Calculated properties

Task: estimate the DFT (r2SCAN) result for FeIr₇ in No. 225 (at a pressure of 10 GPa) (remark: not the ground state).
Answer: total magnetic moment per atom 0.6 μB/atom

Q: What does DFT-PBEsol give for L10 IrMn in P4/mmm (+2.25% uniaxial strain along [001], other dimensions held)?
A: The total magnetic moment per atom is 0.0 μB/atom.

Task: estimate the PBEsol+SOC result for Mn2CoZn in P4mm (at 10 GPa).
Answer: total magnetic moment per atom 1.4 μB/atom

Task: estimate the DFT (LDA) result for Co₂IrAl₃ in No. 123.
Answer: total magnetic moment per atom 0.0 μB/atom

Q: What does PBEsol+SOC give for CrAu5 in P4/mmm (remark: not the ground state)?
A: The total magnetic moment per atom is 0.6 μB/atom.

Q: What does DFT-PBEsol give for MgNiO₂ in No. 123?
A: The total magnetic moment per atom is 0.1 μB/atom.

Experimentally, MnAlGe (P4/nmm) has a net moment of 0.567 μB/atom (extrapolated to 0 K, by magnetisation measurements, on a single crystal).
Q: What does DFT-PBEsol give for Cu2Sb-type manganese aluminum germanide in No. 129?
A: The total magnetic moment per atom is 0.6 μB/atom.

Task: estimate the WC result for CrTiCoSi in No. 216.
Answer: total magnetic moment per atom 0.2 μB/atom